Simulation summary

As measured, S3Sb2 (orthorhombic stibnite, Pnma) at ambient pressure has a band gap of 1.7 eV (single crystal, optical absorption).
Q: What does HSEsol give for S₃Sb₂ (R3̄c) (at 1.5 GPa)?
A: The calculated band gap is 1.43 eV.

Experimentally, ZnSe0.5Te0.5 (alloy, F-43m) has a band gap of 2.12 eV.
Task: estimate the r2SCAN50 result for Zn2SeTe (P3m1).
Answer: calculated band gap 3.90 eV

Task: estimate the DFT-HSE06 result for Cr₄N₃Si (P6₃/mmc) (using the Cr₄AlN₃ cell parameters).
Answer: calculated band gap 0.00 eV

Task: estimate the DFT-HSE06 result for La₂O₇Si₂ (C2/m).
Answer: calculated band gap 6.31 eV

Experiment gives unstrained BN (hexagonal (α-BN), P63/mmc) a band gap of 6.0 eV (approximate).
Q: What does GW (G0W0 from PBE) give for h-BN (P6₃/mmc) (-1.2% uniaxial deformation along [11̄00])?
A: The calculated band gap is 5.14 eV.

Q: What does HISS give for CdPd₇ (Fm3̄m) (-1.2% (110) biaxial strain)?
A: The calculated band gap is 0.00 eV.

Task: estimate the DFT (LDA) result for Ag₄AlCu₃ (I4/mmm).
Answer: calculated band gap 0.00 eV

Task: estimate the SOGGA11 result for AuCuSe (Cmcm) (on the lattice of AuCuS) (remark: doubtful: it relaxed to a cell whose proportions differ from the given one's by over 8%).
Answer: calculated band gap 0.00 eV

Task: estimate the HSE03 result for NbPb₂TaY₂ (P4̄m2).
Answer: calculated band gap 0.00 eV

In the lab, unstrained NiWO4 (monoclinic wolframite, P2/c) shows a band gap of 3.0 eV (powder, 300 K, optical absorption).
Q: What does DFT-HSE06 give for NiWO4 (P2/c) (+1% biaxial strain in the (010) plane)?
A: The calculated band gap is 3.36 eV.

Task: estimate the GFN1-xTB (tight binding) result for GeSi₅ (P3̄m1) (-1% uniaxial deformation along [0001]).
Answer: calculated band gap 0.40 eV

Task: estimate the DFT-r2SCAN result for 9R-BaO₃Si (-0.75% (0001) biaxial strain).
Answer: calculated band gap 4.49 eV

Q: What does HSE12+SOC give for orthorhombic perovskite MoO₃Sr (Imma) (+1.5% [001] uniaxial strain, lateral dimensions fixed)?
A: The calculated band gap is 0.00 eV.

Q: What does DFT-HSE06 give for Cs4Au2AsP (Amm2) (-1.6% uniaxial strain along [100])?
A: The calculated band gap is 1.43 eV.

Task: estimate the DFT-r2SCAN result for FeSc₄ (I4/m) (+1.5% uniaxial deformation along [001]).
Answer: calculated band gap 0.00 eV

Q: What does r2SCAN+SOC give for HfN₄TiZr₂ (Pmmm)?
A: The calculated band gap is 0.00 eV.

Q: What does HSE06@PBE give for S₅TeZn₆ (C2)?
A: The calculated band gap is 2.68 eV.

Task: estimate the GFN1-xTB (tight binding) result for Mo₂Se₈TiW (P3m1) (+1.2% uniaxial deformation along [112̄0]) (remark: doubtful: it relaxed to a cell whose proportions differ from the given one's by over 8%).
Answer: calculated band gap 0.00 eV

Q: What does HISS give for Al₂MnO₆Pb (R3) (remark: not the ground state)?
A: The calculated band gap is 2.35 eV.

Task: estimate the DD-r2SCANH result for MgScNO (Pbcm) (at 1.5 GPa).
Answer: calculated band gap 3.32 eV

Task: estimate the optPBE-vdW result for CaO₁₂Zn₇ (Im3̄).
Answer: calculated band gap 0.00 eV

Q: What does HSE06+D3(BJ) give for CuF3 (C2/m) (+1.5% shear strain between [010] and [001])?
A: The calculated band gap is 3.24 eV.

Q: What does SCAN0 give for CAl4Cl6O (R3m)?
A: The calculated band gap is 4.33 eV.

Task: estimate the GW (G0W0 from r2SCAN) result for Ge₂SbScTe₅ (P3m1) (+1% (0001) biaxial strain).
Answer: calculated band gap 0.61 eV

Experimentally, unstrained BaO3Ti (perovskite, P4mm) has a band gap of 3.3 eV (approximate).
Task: estimate the HISS+SOC result for orthorhombic perovskite BaO₃Ti (+5.4% [001]/[010] shear strain).
Answer: calculated band gap 4.23 eV

Q: What does DD-RSH-CAM give for C₁₆H₁₆N₂Se₄ (P1̄)?
A: The calculated band gap is 3.21 eV.

Q: What does DFT-r2SCAN give for Mn2Ru5RhGa4 (Cm) (+2% biaxial strain in the (010) plane) (remark: not the ground state)?
A: The calculated band gap is 0.00 eV.

Q: What does PBEsol+DMFT give for NiSe₂ (R3̄m) (using the NiS₂ cell parameters)?
A: The calculated band gap is 0.00 eV.

Task: estimate the PBEsol+DMFT result for Co2PtNi (Pmma).
Answer: calculated band gap 0.00 eV

Q: What does LAK give for Ag₃Cu₄Sn₃ (P3m1)?
A: The calculated band gap is 0.00 eV.

Q: What does DFT-r2SCAN give for F₆FePt (P3̄1c) (ferromagnetic configuration)?
A: The calculated band gap is 0.00 eV.

Q: What does DFT-PBEsol give for anti-CdI2-type Ti2O (P-3m1) (-1% uniaxial strain along [1-100])?
A: The calculated band gap is 0.00 eV.